Simulation summary

MACE-MPA-0 (machine-learned potential) predicts that hexagonal C2 N3 Ta2 V3 (P-6m2) has a volume of 10 Å³ per atom.
DFT-r2SCAN gives tetragonal Li3 P1 Te4 (I-42m) a density of 3.917 g/cm³, a mean distance to the nearest neighbour of 2.591 Å, a lattice constant a of 6.525 Å and a mean distance from the Te site to its 4 nearest neighbours of 2.708 Å.
WC gives monoclinic Cl2 Hf1 I4 Rb2 (C2/m) (+1% uniaxial strain along [100], other dimensions held) a calculated smallest direct gap of 2.375 eV.
DFT (LDA) predicts that trigonal P1 Si1 (P-3m1) (+2% biaxial strain in the (0001) plane) (remark: doubtful: the gap is so narrow that the bands may be crossed or inverted) has a calculated smallest direct gap of 1.361 eV. In experiments on unstrained P1 Si1 (Cmc21), the band gap is 1.71 eV.
MACE-MPA-0 (machine-learned potential) gives rhombohedral As1 Cd1 In1 S1 (R3m) (+1.5% uniaxial strain along [0001]) a volume of 28 Å³ per atom.
DFT-PBEsol predicts that tetragonal Ag4 Sc1 (I4/m) has a volume of 17 Å³ per atom. As measured, it has a volume of 17.58 Å³/atom (diffraction).
TASK predicts that ZnSiPSb (Cc) (+1.5% biaxial strain in the (001) plane) has a calculated smallest direct gap of 1.338 eV.
DFT (LDA) gives monoclinic C2 F2 In1 O6 Rb5 (Pm) (remark: doubtful) a hole mass (harmonic mean over directions) of 1.957 m_e.